formula & space group & case & functional & remark & result & experimental value \\
\hline
orthorhombic PtSi & Pnma & +2% biaxial strain in the (001) plane & LDA & - & volume 15.1 Å³ per atom & unstrained PtSi (Pnma): volume 14.95 Å³/atom (diffraction) \\
hexagonal close-packed palladium & - & at 6 GPa & GFN1-xTB (tight binding) & - & volume 15.3 Å³ per atom & Pd (Fm-3m) at ambient pressure: volume 14.71 Å³/atom (diffraction) \\
hexagonal Gd2O3 & P-3m1 & - & GGA-PBEsol & - & volume 13.9 Å³ per atom & Gd2O3 (Ia-3): volume 15.70 Å³/atom (diffraction) \\
Ba2ZrSnO6 & P4/mmm & +0.5% biaxial strain in the (001) plane & GGA-PBEsol & - & mean electron mass 0.31 electron masses & - \\
YLuAl2O6 & P-3m1 & +1% biaxial strain in the (0001) plane & MACE-MPA-0 (machine-learned potential) & - & volume 11.8 Å³ per atom & - \\
Ni4GeSi3 & Pm & +3% biaxial strain in the (001) plane & GFN1-xTB (tight binding) & doubtful: it relaxed to a cell whose proportions differ from the given one's by over 8% & volume 14.1 Å³ per atom & - \\
germanium selenide & - & two-dimensional structure, +1.5% biaxial strain in its plane & r²SCAN+rVV10 & - & electron affinity 4.35 eV & - \\
spinel ZnNi$_{2}$O$_{4}$ & - & spins ferromagnetic & TPSS & - & density of states within about 0.4 eV of the Fermi level 0.473 states/eV per atom; spin polarisation near the Fermi level 97.54 %; largest spin moment on one atom 0.826 μB & - \\